Calculated properties

Task: estimate the PET-OMat-S (machine-learned potential) result for Co3RuSi4 in R3.
Answer: formation energy -0.6 eV/atom

Task: estimate the GGA-PBE result for KTe2V in R3m (remark: doubtful: it includes the strain energy of another functional's geometry).
Answer: formation energy -0.6 eV/atom

Task: estimate the WC result for GeMgN2 in P3m1 (remark: doubtful: it includes the strain energy of another functional's geometry).
Answer: formation energy -0.5 eV/atom

Q: What does rVV10 give for AlBN2 in P-6m2?
A: The formation energy is -0.5 eV/atom.

Task: estimate the r²SCAN result for Ge2Hf2IP in P4mm.
Answer: formation energy -0.6 eV/atom

Task: estimate the rSCAN result for Mg2Cd3O5 in R3m (remark: doubtful: it includes the strain energy of another functional's geometry).
Answer: formation energy -1.8 eV/atom

Q: What does PBE+D3(BJ) give for MoS2Se2Ti in P3m1?
A: The formation energy is -1.0 eV/atom.

Task: estimate the PET-OMAD-S (machine-learned potential) result for 8H-SZn (started as P63mc (form 1)).
Answer: formation energy -0.8 eV/atom
Measurements on SZn (F-43m) find a formation enthalpy of -1.068 eV/atom.

Task: estimate the GGA-PBE result for BiP in P-6m2.
Answer: formation energy 0.3 eV/atom

Q: What does GGA-PBE give for FeCo3 in P-3m1 (P-3m1 order with 25% unlike pairs)?
A: The formation energy is 0.0 eV/atom.

Q: What does MACE-MPA-0 (machine-learned potential) give for CoFe2Ni in P4/mmm?
A: The formation energy is 0.0 eV/atom.

Q: What does GGA-PBEsol give for CdHgS4Zn2 in P3m1 (remark: doubtful: it includes the strain energy of another functional's geometry)?
A: The formation energy is -0.6 eV/atom.